First-principles data

compound	symmetry	system	functional	theoretical bandgap energy [eV]	expt.
Ba2SrIn3Ge3H3	#146	-	HSE12	1.09	-
Cl	Cmce	-	HSE06+D3	4.39	-
In2Ga5PSb6	R3m	at 1 GPa	HSE06	0.00	-
CsKLaBiSe4	#10	-	HSE06	2.38	-
Y6P2SbAs3	Cm	-	HSE06	0.00	-
C5FeO5	#15	-	mBEEF	3.81	-
AuInGeSe2S2	C2	+1.6% uniaxial strain along [100]	PBEsol0	2.30	-
TiSe2	R-3m	at 4 GPa	r2SCAN+rVV10	0.00	TiSe2 (1T, normal state (1x1x1), P-3m1) at ambient pressure: band gap 0.07 eV (300 K, earlier equilibrium experiments)